DFT results

Calculations on Co₂PdPtCu₄ (space group P4mm) (+1.5% equibiaxial strain in (001)) with PBE yield a magnetic moment of 0.48 μB per atom. With PBEsol, we obtain for CuCr₂S₂Te₂ (space group Cm) (-1.5% equibiaxial strain in (100)) a magnetic moment of 0.73 μB per atom. When unstrained MnB2 (P6/mmm) is measured, the saturation moment per atom is 0.19 μB (per Mn atom, corrected for Mn3B4 impurity). With PBEsol, we obtain for MnB2 (space group P6/mmm) (-1.5% biaxial strain in the (0001) plane) a magnetic moment of 0.00 μB per atom. With PBE, we obtain for FeCoB (space group Fmmm) a magnetic moment of 1.01 μB per atom. Calculations on YFeTeO₆ (space group P3̄1c) with r2SCAN yield a magnetic moment of 0.56 μB per atom. In the lab, unstrained Co3Sn2S2 (shandite, R-3m) shows a saturation moment per atom of 0.12 μB (single crystal, 5 K, VSM hysteresis loop with fit). With HSE06, we obtain for Co3Sn2S2 (space group R-3m) (+1% biaxial strain in the (0001) plane, other dimensions held) a magnetic moment of 0.14 μB per atom. Calculations on Mg₄VN₄ (space group P4̄3m) (-2.4% equibiaxial strain in (110)) with HSE06 yield a magnetic moment of 0.11 μB per atom. Calculations on Mo₄FeCoB₄ (space group P4/m) (-2% equibiaxial strain in (110)) with PW91 yield a magnetic moment of 0.19 μB per atom. Calculations on MnFeCo2Ni4 (space group Pmm2) (+1% biaxial strain in the (010) plane, other dimensions held) with PBE yield a magnetic moment of 1.46 μB per atom. With PBE, we obtain for ScBiMn2O6 (space group R3) (+3.6% uniaxial strain along [0001], other dimensions held) a magnetic moment of 0.80 μB per atom. With PBE, we obtain for AuBe5-type ZrNi₅ (space group F4̄3m) (+2.4% equibiaxial strain in (111)) a magnetic moment of 0.11 μB per atom. With PBE, we obtain for VSnS₄ (space group Cmmm) (at a pressure of 1.5 GPa) a magnetic moment of 0.18 μB per atom. With PBE+D3(BJ), we obtain for WReSe₄ (space group P6̄m2) (remark: doubtful) a magnetic moment of 0.07 μB per atom. Calculations on WVSeTe3 (space group P3m1) (+2.4% biaxial strain in the (0001) plane) with LDA yield a magnetic moment of 0.13 μB per atom. With PBEsol, we obtain for Ca₂CuFeO₄ (space group P4/mmm) (+3.6% equibiaxial strain in (001)) a magnetic moment of 0.43 μB per atom. With PBEsol, we obtain for MnCoNi₂ (space group Pmmm) (-3.6% strain along [100], no Poisson relaxation) a magnetic moment of 0.00 μB per atom. Calculations on Fe₆AgNi (space group P6̄m2) with PBEsol (remark: doubtful) yield a magnetic moment of 1.39 μB per atom. Measurements on unstrained Ni2MnGa (Fm-3m) find a saturation moment per atom of 1.05 μB. Calculations on cubic Heusler Ni₂MnGa (biaxially strained by +4.5% in the (111) plane, cell otherwise fixed) with PBEsol yield a magnetic moment of 1.04 μB per atom. Calculations on ScLaBiFeO6 (space group R3) with HSE06 yield a magnetic moment of 0.50 μB per atom. Calculations on La2Rh3Ni2B4 (space group Fmmm) with PBE yield a magnetic moment of 0.00 μB per atom. Calculations on Cu2CoSnTe4 (space group C2) with LDA yield a magnetic moment of 0.00 μB per atom. Calculations on Heusler MnCo₂Sb (space group Fm3̄m) with PBE yield a magnetic moment of 1.50 μB per atom. With HSE06, we obtain for CrTiCN (space group Cm) a magnetic moment of 0.00 μB per atom. When Co (P63/mmc) is measured, the saturation moment per atom is 1.71 μB. Calculations on hcp cobalt metal with RPBE yield a magnetic moment of 1.63 μB per atom.